ScCuSi (space group P63/mmc, #194); rSCAN; V/N 15.9 Å³ per atom
In4Sb3P (space group Cm, #8); DFT (r2SCAN); V/N 32.7 Å³ per atom
KLi2SbS4 (space group I-42m); r2SCAN+D3(BJ); V/N 23.3 Å³ per atom
Zr2AuZn (space group Cmmm, #65); MS-PBEl; V/N 18.9 Å³ per atom
SrPb5Te6 (space group C2/m, #12), at a pressure of 4.5 GPa; r2SCAN+rVV10; V/N 31.9 Å³ per atom
Ga2Al2As3Bi (space group Cmm2, #35); DFT (r2SCAN); V/N 24.9 Å³ per atom
HfZr2Pt3In3 (space group Amm2, #38); DFT (PBEsol); V/N 19.0 Å³ per atom
Cs2AuCuSe2 (space group C2/m, #12); SevenNet-0 (machine-learned potential); V/N 38.5 Å³ per atom
SrAl4S7 (space group C2/c, #15), uniaxial strain ∥ [010]: -1%; DFT (PBEsol); V/N 23.7 Å³ per atom
ilmenite-type LiNbO3, biaxially strained by -0.5% in the (0001) plane; DFT (PBEsol); V/N 11.0 Å³ per atom; vs observed: unstrained LiNbO3 (R-3): volume 11.26 Å³/atom (diffraction)
Se (space group C2/m, #12), at a pressure of 2 GPa; r2SCAN+D3(BJ); V/N 26.1 Å³ per atom; vs observed: Se (P21/c) at ambient pressure: volume 29.25 Å³/atom (150 K, diffraction)
FeSi2 (space group P42/mnm, #136); SevenNet-0 (machine-learned potential); V/N 15.3 Å³ per atom; vs observed: FeSi2 (P4/mmm): volume 12.88 Å³/atom (diffraction)